First-principles data

Within r2SCAN+rVV10, Ba$_{2}$AuGaN (P2$_{1}$/m) is found to have a principal component of the electric field gradient at the gold site of 37.1 ×10²¹ V/m², an electric field gradient asymmetry η at the gold nucleus of 0.16, a modulus of the gold nuclear quadrupole coupling e²Qq/h of 491 MHz and a highest NQR transition frequency for Au of 246 MHz.
Within GW (G₀W₀@HSE06), chalcopyrite CdSnSb$_{2}$ is found to have a calculated minimum direct band gap of 0.20 eV.
Within r2SCAN, Li2Sb (P-62c) is found to have a daylight transmittance of a 10 nm film of 53 %.
Hf$_{2}$MnAu (P4/mmm) was studied in r2SCAN, where its slowest magnon speed equals 31 km/s.
Cs$_{2}$U$_{2}$TiS$_{6}$ (C2/m) was studied in HSE06, where its calculated minimum direct band gap equals 0.62 eV.
Ba$_{2}$NiOsO$_{6}$ (Fm-3m) was studied in HSE06, where its largest unsigned sphere-projected magnetic moment among nickel sites equals 1.79 Bohr magnetons, its largest unsigned sphere-projected magnetic moment among osmium sites equals 1.08 Bohr magnetons and its largest unsigned sphere-projected magnetic moment among oxygen sites equals 0.13 Bohr magnetons. Experiment gives it an ordered moment of 2.13 μB (for Ni, 5 K, neutron powder diffraction in 45 kOe) and an ordered moment of 0.97 μB (for Os, 5 K, neutron powder diffraction in 45 kOe).
1L-BiOI in contact with TaN (110) was studied in r2SCAN+rVV10 with HSE06 band edges (remark: the sheet didn't stay whole; this method failed a lab check: a barrier's change between two contacts, against spectra), where its Φ$_{Bn}$ equals -0.744 eV.
Within HSE06 + spin-orbit coupling, Nb$_{2}$NiSe$_{2}$S$_{4}$ (C2/m) is found to have an intrinsic Seebeck coefficient along the second most conductive axis at 300 K of 2 uV/K and an intrinsic Seebeck coefficient along the second most conductive axis at 900 K of -3 uV/K.
Sc$_{6}$FeSn$_{2}$ (P-62m) was studied in r2SCAN + spin-orbit coupling, where its orbital magnetic moment of iron with spins along c equals 0.047 Bohr magnetons and its orbital moment per Fe atom (M ∥ a) equals 0.048 Bohr magnetons.
Within r2SCAN+U+rVV10, NiPdI$_{4}$ (C2/m) is found to have an absolute value of the spin moment μ$_{S}$ at the Ni site (SOC included) of 1.51 Bohr magnetons.
IrCu2Zn (I-4m2) was studied in r2SCAN, where its principal component of the electric field gradient at the iridium site equals 4.41 ×10²¹ V/m², its electric field gradient asymmetry η at the iridium nucleus equals 0.00, its modulus of the iridium nuclear quadrupole coupling e²Qq/h equals 87.0 MHz and its highest NQR transition frequency for Ir equals 43.5 MHz.
The 193Ir Mössbauer effect in Ca$_{2}$Ir$_{2}$Al$_{3}$ (C2/m) was studied in r2SCAN, where its quadrupole splitting ΔE$_{Q}$ of Ir equals -4.21 mm/s, its principal component of the electric field gradient at the iridium site equals -26.8 ×10²¹ V/m² and its electric field gradient asymmetry η at the iridium nucleus equals 0.35.
Within r2SCAN, La$_{4}$Ga$_{2}$N (C2/m) is found to have a log-log slope of magnetic moment versus volume of 1.80.
An aluminum-on-magnesium substitution ($\mathrm{Al_{Mg}}$) in BaMg$_{3}$TiN$_{4}$ (Cm) (Wyckoff position 2a (0.65, 0, 0.83)) was studied in DD-RSH-CAM (remark: further charges may be stable), where its charge-state transition level (0/+1) under the CBM equals 0.35 eV.
Within r2SCAN+rVV10 with HSE06 band edges, ZrNCl on BiClTe is found to have a band offset CBM(ZrNCl) − CBM(BiClTe) of -0.002 eV.
A neutral molybdenum monovacancy ($\mathrm{V_{Mo}}$) in TiMoC$_{2}$ (R3m) (in the molybdenum-rich limit) was studied in r2SCAN, where its energy of formation equals 7.22 eV.
Within r2SCAN, GeSi2O6 (C2/c) (at 600 K) is found to have a frequency at 50% cumulative lattice thermal conductivity for 100 nm grains of 115 cm^-1 and a frequency at 90% cumulative lattice thermal conductivity for 100 nm grains of 415 cm^-1.
Within HSE06, the oxygen-tungsten pair ($\mathrm{O_{i}}$–$\mathrm{W_{Hf}}$) in monoclinic HfO$_{2}$ (P2$_{1}$/c) (remark: W_Hf–O_i(+2) is lower with its parts further apart) is found to have a metastable charge-state transition level (+2/+3) referenced to the VBM of 0.59 eV, a metastable charge-state transition level (+2/+3) under the CBM of 5.13 eV, a metastable charge-state transition level (+1/+2) referenced to the VBM of 2.07 eV and a metastable charge-state transition level (+1/+2) under the CBM of 3.65 eV.
Free carriers (electrons) in BiSb$_{3}$Te$_{6}$ (R3m) was studied in r2SCAN + spin-orbit coupling (remark: The undoped crystal's own electrons and holes change the coefficient by 10 μV/K or more up to 10¹⁹ per cm³ at 300 K, up to 10¹⁹ at 600 K and up to 10²⁰ at 900 K, and the second set's often at heavier doping and lower temperature too. Those values, of which some even have their sign reversed, hang on the gap, and on giving electrons and holes the same relaxation time. r2SCAN usually makes a gap too narrow. HSE06 gives these bands a gap of 0.13 eV), where its highest power factor normalised by the relaxation time at 300 K with a Seebeck coefficient of magnitude no less than 100 microvolts per K equals 3.6 ×10¹⁰ W/(m K² s) and its highest power factor normalised by the relaxation time at 600 K with a Seebeck coefficient of magnitude no less than 100 microvolts per K equals 8.0 ×10¹⁰ W/(m K² s).
A copper-on-zinc substitution ($\mathrm{Cu_{Zn}}$) in calcite-type ZnCO$_{3}$ (at the defect's most favorable μ limit) was studied in r2SCAN with HSE06 band edges, where its formation energy ΔE$_{f}$ with the Fermi level at the center of the bandgap equals 0.20 eV.
Within r2SCAN, K$_{3}$Np$_{2}$O$_{7}$ (C2) is found to have a calculated minimum direct band gap of 1.10 eV.
quadruple perovskite SmCu₃Fe₄O₁₂ (at 300 K) was studied in r2SCAN+U, where its wavenumber below which vibrational modes carry 50% of the heat current equals 65 cm^-1 and its wavenumber below which vibrational modes carry 90% of the heat current equals 209 cm^-1.
Within r2SCAN+rVV10, hexagonal CuS (0001)/tetragonal InGaSb$_{2}$ (112) [zincblende (110)] (remark: this method failed a lab check: work of separation) is found to have a separation work of 0.53 J/m2.
SrPtSb (P-6m2) was studied in r2SCAN+rVV10, where its daylight transmittance of a 10 nm film equals 52 %.
Holes in Ag$_{2}$SiS$_{3}$ (P2$_{1}$/c) was studied in HSE06 + spin-orbit coupling, where its maximum S²σ/τ at 900 K equals 19 ×10¹⁰ W/(m K² s).
MgRh$_{2}$IrO$_{6}$ (R3) was studied in r2SCAN, where its root mean square atomic displacement (Mg, ∥ c, 298 K) equals 0.070 Å, its square root of the mean-square displacement (MSD) of Mg along an axis normal to c at 298 K equals 0.068 Å, its root mean square atomic displacement (Rh, ∥ c, 298 K) equals 0.052 Å, its square root of the mean-square displacement (MSD) of Rh along an axis normal to c at 298 K equals 0.049 Å, its root mean square atomic displacement (Ir, ∥ c, 298 K) equals 0.050 Å and its square root of the mean-square displacement (MSD) of Ir along an axis normal to c at 298 K equals 0.046 Å.
Within HSE06, N on S's site in Ag2SnTeS2 (Imm2) is found to have a charge-state transition level (−1/0) referenced to the VBM of 0.35 eV and a charge-state transition level (−1/0) under the CBM of 0.59 eV.
CaRuZn (Imma) was studied in r2SCAN, where its spectral width of the hyperbolic regime equals 0.00 eV.
Sr$_{2}$Ca$_{5}$Ni$_{2}$ (Cmce) was studied in r2SCAN, where its modulus of the nickel nuclear quadrupole coupling e²Qq/h equals 2.75 MHz and its highest NQR transition frequency for Ni equals 1.39 MHz.
Within r2SCAN + spin-orbit coupling, TiCrGe (I4/mmm) is found to have an orbital magnetic moment of chromium with spins along c of -0.012 Bohr magnetons and an orbital moment per Cr atom (M ∥ a) of -0.012 Bohr magnetons.
Within r2SCAN+rVV10, CaIrF$_{6}$ (C2/m) is found to have a modulus of the iridium nuclear quadrupole coupling e²Qq/h of 796 MHz and a highest NQR transition frequency for Ir of 404 MHz.
Within r2SCAN + spin-orbit coupling, NiRh$_{4}$CuGa$_{2}$ (P4/mmm) is found to have an orbital magnetic moment of rhodium with spins along c of 0.020 Bohr magnetons and an orbital moment per Rh atom (M ∥ a) of 0.021 Bohr magnetons.